[DFT (PBE)] wurtzite cadmium selenide in #186: C13 = 30.66 GPa, C33 = 73.49 GPa, C44 = 12.68 GPa, Poisson's ratio from the Hill-averaged bulk and shear moduli = 0.352, longitudinal sound speed in the polycrystalline material = 3.466 km s⁻¹, speed of sound (shear waves, polycrystal) = 1.658 km s⁻¹ [experiment: C13 = 39.26 GPa (wurtzite, single crystal, 298 K, adiabatic), C33 = 84.3 GPa, C44 = 13.2 GPa, Poisson's ratio = 0.37, longitudinal speed of sound = 3.57 km/s (single crystal, low temperature, resonant Brillouin scattering), transverse speed of sound = 1.54 km/s (single crystal, 300 K, piezoelectrically active shear mode)]